{"formula": "ordered W₀.₅Mo₀.₅N", "sg": "P6̄m2", "case": "+1.8% [112̄0]/[0001] shear strain", "xc": "DFT (PBE)", "electronic density of states near the Fermi level (within about 0.2 eV) [states/eV per atom]": 0.446, "energy difference ΔE with respect to the unstrained lattice [meV atom⁻¹]": 2.625, "tangential stress [GPa]": 4.706}
{"formula": "CdHgSeTe", "sg": "P3m1", "xc": "r2SCAN meta-GGA", "remark": "doubtful: so small a gap may close between the k-points", "computed bandgap [eV]": 0.03}
{"formula": "Ge₄PbSi₂Sn", "sg": "I4̄", "case": "(001)-plane biaxial strain: +2%", "xc": "DFT (PBE)", "cell volume per atom [Å³ per atom]": 26.8}
{"formula": "Ga4Al2P5As", "sg": "Cm", "xc": "DFT (PBEsol)", "cell volume per atom [Å³ per atom]": 20.6}
{"formula": "ScRuCd2", "sg": "Fm-3m", "xc": "revPBE", "cell volume per atom [Å³ per atom]": 19.1}
{"formula": "CrSi", "sg": "P2₁3", "xc": "DFT (PBEsol)", "cell volume per atom [Å³ per atom]": 11.8, "experimental value": "volume 12.33 Å³/atom (diffraction)"}
{"formula": "Mg₆S₅Se", "sg": "P3m1", "case": "(101̄0)-plane biaxial strain: +1%", "xc": "DFT-LDA", "effective mass of electrons [m_0]": 0.22}
{"formula": "MgZnGe2O6", "sg": "R3", "case": "+1.6% uniaxial strain along [0001]", "xc": "rigid-ion Morse (force field)", "energy difference ΔE with respect to the unstrained lattice [meV atom⁻¹]": 2.194, "tension-positive uniaxial stress [GPa]": 4.410}
{"formula": "GaLiSSe", "sg": "P3m1", "xc": "PBE+D3(BJ)", "electronic density of states near the Fermi level (within about 0.2 eV) [states/eV per atom]": 0.244}
{"formula": "C₃Ge₂Si₅", "sg": "Cm", "case": "uniaxially strained by +2.4% along [001]", "xc": "PET-OMat-S (machine-learned potential)", "cell volume per atom [Å³ per atom]": 14.3}
{"formula": "PtRu₃", "sg": "Pmm2", "case": "uniaxially strained by +0.8% along [010]", "xc": "WC", "electronic density of states near the Fermi level (within about 0.2 eV) [states/eV per atom]": 1.088, "Fermi-surface average of vF [10⁵ m/s]": 3.888}
{"formula": "La2CoAlO6", "sg": "P4/mmm", "xc": "DFT (PBE)", "remark": "doubtful", "maximum atom-resolved spin moment [μB]": 1.056}